DFT results

Q: What does PBEsol give for Al3N4Sc (space group R3m) (under biaxial strain of -2.25% in the (11-20) plane)?
A: The volume is 11.1 Å^3/atom.

Task: estimate the SCAN result for AlNaSe4Ti (space group I-4).
Answer: volume 28.8 Å^3/atom

Task: estimate the MS-B86bl result for rock-salt CdTe (space group Fm-3m) (+1.5% biaxial strain in the (110) plane).
Answer: volume 28.4 Å^3/atom
Measurements on unstrained CdTe (F-43m) find a volume of 34.01 Å³/atom (diffraction).

Task: estimate the PET-OMat-S (machine-learned potential) result for Fe4NiPt (space group P6/mmm) (under biaxial strain of -1% in the (0001) plane).
Answer: volume 11.2 Å^3/atom

Task: estimate the r²SCAN result for Cs2F5KOSn (space group I4mm) (uniaxially strained by -1.6% along [110]).
Answer: volume 19.5 Å^3/atom

Task: estimate the r²SCAN result for Cd5HgSSe5 (space group R3).
Answer: volume 28.4 Å^3/atom

Task: estimate the EAM (force field) result for Co8MoTi2W (space group P3m1).
Answer: volume 13.0 Å^3/atom

Task: estimate the PBEsol result for Hg5Mg2Te7 (space group R-3m).
Answer: volume 26.9 Å^3/atom

Task: estimate the r²SCAN result for CdZn4Se3Te2 (space group Cm) (+1.6% biaxial strain in the (001) plane).
Answer: volume 26.5 Å^3/atom

Q: What does r²SCAN give for Ag2AlCu2 (space group Imm2)?
A: The volume is 14.4 Å^3/atom.

Q: What does r²SCAN give for AlCu3In2Ir6 (space group C2/m)?
A: The volume is 14.4 Å^3/atom.

Task: estimate the rigid-ion Morse (force field) result for gadolinium stannate (space group C2/m).
Answer: volume 16.5 Å^3/atom

Q: What does r²SCAN give for Al2HfNi4Sc (space group P-6m2)?
A: The volume is 14.3 Å^3/atom.

Q: What does SevenNet-0+D3(BJ) (machine-learned potential) give for CCsFO3Pb (space group P-6m2)?
A: The volume is 18.3 Å^3/atom.
Experiment gives it a volume of 18.35 Å³/atom (293 K, diffraction).

Task: estimate the LDA result for C4HfOZr7 (space group R3m).
Answer: volume 15.0 Å^3/atom

Q: What does LDA give for Au2Li7 (space group P-31m)?
A: The volume is 15.6 Å^3/atom.

Task: estimate the rMS-RPBEl result for Nb2MoRu4Ag (space group P4/mmm) (-3% biaxial strain in the (001) plane).
Answer: volume 15.2 Å^3/atom

Q: What does PET-MAD-S 1.6 (machine-learned potential) give for In2MgPd5 (space group I4/mmm)?
A: The volume is 16.4 Å^3/atom.

Q: What does PBEsol give for TaV5 (space group P-62m)?
A: The volume is 14.2 Å^3/atom.

Q: What does r²SCAN give for KTlCdSnS4 (space group I222)?
A: The volume is 25.9 Å^3/atom.

Task: estimate the PET-OMat-S (machine-learned potential) result for C2FeZr (space group P4/nmm).
Answer: volume 10.2 Å^3/atom

Q: What does SevenNet-0 (machine-learned potential) give for Ge2O6PbSr (space group Fm-3m)?
A: The volume is 11.7 Å^3/atom.

Task: estimate the PBEsol result for GaMnRh2 (space group Fm-3m).
Answer: volume 13.3 Å^3/atom

Task: estimate the PBEsol result for Ag5MgZn2 (space group I4/mmm).
Answer: volume 16.1 Å^3/atom